crystal; symmetry; case; theory; result; expt.
GeTiO3; P4mm; at 16 gigapascals; HSE06; "theoretical smallest direct gap 3.498 eV; hole mass (harmonic mean over directions) 0.507 m_e"; -
Y5HfN6; C2/m; -; PBEsol; volume 13.7 Å³/atom; -
BaFe2Ga5; Immm; -; PBEsol; volume 18.3 Å³/atom; -
CaAgGa3; I4mm; -; PET-OMat-S (machine-learned potential); bulk modulus 53 GPa; -
GeSe; P6_3/mmc; (10-10) in-plane biaxial strain of +2.4%; MACE-MPA-0 (machine-learned potential); volume 23.7 Å³/atom; unstrained GeSe (Pnma): volume 22.91 Å³/atom (diffraction)
CaRh3Ge2; P6/mmm; uniaxial [0001] strain of -2%; r2SCAN; "energy relative to the unstrained cell 5.366 meV/atom; uniaxial stress, positive in tension -4.912 GPa"; -
Pd5AuSb; P4/mmm; -; PBEsol; "elastic constant C33 207.2 GPa; elastic constant C44 68.18 GPa; Poisson's ratio (Hill average) 0.377; longitudinal speed of sound in a polycrystal 4.348 km/s; transverse speed of sound in a polycrystal 1.931 km/s; elastic Debye temperature 254.2 K"; -
Fe7Al2; P-3m1; -; PBEsol; "density of states within about 0.2 eV of the Fermi level 0.864 states/eV per atom; spin polarisation near the Fermi level -19.90 %; largest spin moment on one atom 2.267 μB; magnetocrystalline anisotropy (positive for an easy axis) 0.012 meV/atom; magnetocrystalline anisotropy per volume (positive for an easy axis) 0.163 MJ/m³; orbital moment of the most magnetic element 0.050 μB"; -
MnRu2Li; R-3m; at 12 gigapascals; PBEsol; net magnetic moment 0.00 μB/atom; -
BaVNiP2; I-4m2; (001) in-plane biaxial strain of +2%; PBEsol+DMFT; "largest lasting moment of a d shell in the paramagnet 0.787 μB; largest instantaneous moment of a d shell 2.010 μB; mass enhancement of the quasiparticles 1.706"; -
Ba2Au2Zn; C2/m; (001) in-plane biaxial strain of -1.6%; WC; density of states within about 0.2 eV of the Fermi level 0.618 states/eV per atom; -
Hf2OCl5; I4/mmm; +2% biaxial strain in the (001) plane; PBEsol; "density of states within about 0.2 eV of the Fermi level 0.334 states/eV per atom; energy relative to the unstrained cell 9.750 meV/atom; mean in-plane stress, positive in tension 2.870 GPa"; -